1. ThCr2Si2-type LaCo2P2 [I4/mmm], at 6 GPa: WC magnetic moment 0.21 Bohr magnetons per atom [observed: LaCo2P2 (I4/mmm): net moment = 0.184 μB/atom (at 2 K, from Arrott plots of the magnetisation, on a single crystal)]
2. RbLiCdSe2 [I-4m2]: DFT-PBEsol hole effective mass (harmonic mean over directions) 0.452 m_0, Hill shear modulus 13.19 GPa, VRH Young's modulus 33.52 GPa, C11 57.46 GPa, C12 9.03 GPa
3. GeC [R-3m]: PBEsol on HSE06 bands+SOC (remark: doubtful) directionally averaged electron mobility at 300 K 499.3 cm²/Vs, electron mobility parallel to c at 300 K 649.0 cm²/Vs, average electron mobility in the strained plane at 300 K 536.7 cm²/Vs, μ_p at 300 K (isotropic average) 562.1 cm²/Vs, μ_h (⊥ c, 300 K) 787.3 cm²/Vs, 300 K hole mobility along the crystallographic c axis 111.7 cm²/Vs
4. CaIrSi3 [I4mm]: PBEsol+U cell volume per atom 17.1 A^3/atom